With DFT-r2SCAN, we obtain for Sn4GeSi3 in R3m, #160 a length of lattice vector a of 4.247 Å, a cell length c of 42.32 Å, a mass per unit volume of 4.761 g/cm^3, an average nearest-neighbor distance of 2.562 Å, a shortest Sn–neighbor distance in the first coordination shell of 2.599 Å and a first-shell Sn bond distance (max.) of 2.789 Å.
With DFT-r2SCAN, we obtain for LaYGeSe in R3m a length of lattice vector a of 4.265 Å, a cell length c of 21.02 Å, a mass per unit volume of 5.708 g/cm^3 and an average nearest-neighbor distance of 2.968 Å.
Calculations on α-TiPd (-1.2% equibiaxial strain in (100)) with DFT-r2SCAN yield a length of lattice vector a of 4.622 Å, a lattice constant b of 2.745 Å, a cell length c of 4.817 Å, a mass per unit volume of 8.385 g/cm^3, an average nearest-neighbor distance of 2.713 Å and a shortest Pd–neighbor distance in the first coordination shell of 2.713 Å. Measurements on TiPd (Pmma) find a = 4.55 Å (powder, X-ray diffraction, on the paper's own axes).
Calculations on Nb5Ni in Cmmm (at 10 GPa) with DFT-r2SCAN yield a length of lattice vector a of 4.490 Å, a lattice constant b of 13.11 Å, a cell length c of 3.249 Å, a mass per unit volume of 9.084 g/cm^3, an average nearest-neighbor distance of 2.679 Å and a shortest Ni–neighbor distance in the first coordination shell of 2.678 Å.
Calculations on Ba3Ti2O7 in Fmm2, #42 (P = 2.5 GPa) with DFT-PBEsol yield a length of lattice vector a of 5.601 Å, a lattice constant b of 20.99 Å, a cell length c of 5.603 Å, a mass per unit volume of 6.250 g/cm^3, an average nearest-neighbor distance of 2.131 Å and a first-shell Ba bond distance (max.) of 2.842 Å.
With DFT-HSE06, we obtain for GaAl3BAs5 in R3m (-0.75% biaxial strain in the (0001) plane) a length of lattice vector a of 3.868 Å, a cell length c of 48.33 Å, a mass per unit volume of 4.264 g/cm^3, an average nearest-neighbor distance of 2.332 Å, a shortest As–neighbor distance in the first coordination shell of 2.074 Å and a first-shell As bond distance (max.) of 2.469 Å.
With DFT-HSE06, we obtain for InGa3P3As in R3m, #160 (-0.5% equibiaxial strain in (0001)) a length of lattice vector a of 3.950 Å, a cell length c of 39.30 Å, a mass per unit volume of 4.615 g/cm^3, an average nearest-neighbor distance of 2.408 Å, a shortest Ga–neighbor distance in the first coordination shell of 2.370 Å and a first-shell Ga bond distance (max.) of 2.441 Å.
Calculations on LaNi2P2 in I4/mmm, #139 (P = 7.5 GPa) with DFT-r2SCAN yield a length of lattice vector a of 3.943 Å, a cell length c of 9.399 Å, a mass per unit volume of 7.233 g/cm^3, an average nearest-neighbor distance of 2.425 Å, a shortest Ni–neighbor distance in the first coordination shell of 2.270 Å and a first-shell Ni bond distance (max.) of 2.270 Å. Experimentally, LaNi2P2 (I4/mmm) at ambient pressure has a = 4.01, c = 9.604 Å (295 K, X-ray diffraction).
Calculations on Si3C in P3m1, #156 (P = 5 GPa) with DFT-r2SCAN yield a length of lattice vector a of 3.346 Å, a cell length c of 5.833 Å, a mass per unit volume of 2.827 g/cm^3, an average nearest-neighbor distance of 2.004 Å, a shortest Si–neighbor distance in the first coordination shell of 1.900 Å and a first-shell Si bond distance (max.) of 2.321 Å.
Calculations on YZr2N3 in I4/mmm, #139 with DFT-r2SCAN yield a length of lattice vector a of 3.311 Å, a cell length c of 14.01 Å, a mass per unit volume of 6.774 g/cm^3 and an average nearest-neighbor distance of 2.284 Å.
With DFT-r2SCAN, we obtain for W2MoC2Si in Amm2, #38 a length of lattice vector a of 2.820 Å, a lattice constant b of 2.944 Å, a cell length c of 17.58 Å, a mass per unit volume of 11.74 g/cm^3 and an average nearest-neighbor distance of 2.249 Å.
Calculations on BeCdGe2As4 in I-4, #82 with DFT-HSE06 yield a length of lattice vector a of 5.659 Å, a cell length c of 11.20 Å, a mass per unit volume of 5.243 g/cm^3, an average nearest-neighbor distance of 2.372 Å, a shortest Ge–neighbor distance in the first coordination shell of 2.432 Å and a first-shell Ge bond distance (max.) of 2.466 Å.
Calculations on RuAl2 in Fddd (-0.5% biaxial strain in the (100) plane) with DFT-r2SCAN yield a length of lattice vector a of 4.718 Å, a lattice constant b of 7.940 Å, a cell length c of 8.739 Å, a mass per unit volume of 6.291 g/cm^3, an average nearest-neighbor distance of 2.560 Å and a shortest Al–neighbor distance in the first coordination shell of 2.560 Å. Measurements on RuAl2 (Fddd) find a = 4.715 Å (on the paper's own axes). Measurements on unstrained RuAl2 (Fddd) find a density of 6.206 g/cm³ (X-ray).
With r2SCAN+D3(BJ), we obtain for SnGe5P6 in Cm, #8 (P = 6 GPa) a length of lattice vector a of 6.228 Å, a lattice constant b of 10.77 Å, a cell length c of 7.477 Å, a mass per unit volume of 4.602 g/cm^3, an average nearest-neighbor distance of 2.318 Å and a shortest Sn–neighbor distance in the first coordination shell of 2.468 Å.
With HSE06+D3, we obtain for BiNO2F6 in Cmmm (at 3 GPa) (remark: doubtful: two programs disagree under rVV10) a length of lattice vector a of 6.856 Å and a ΔV/V of -12.34 %.
Calculations on BiSbS3 in Pmn2_1, #31 with r2SCAN+D3(BJ) yield a length of lattice vector a of 3.910 Å, a lattice constant b of 11.47 Å, a cell length c of 11.10 Å, a mass per unit volume of 5.696 g/cm^3 and an average nearest-neighbor distance of 2.567 Å.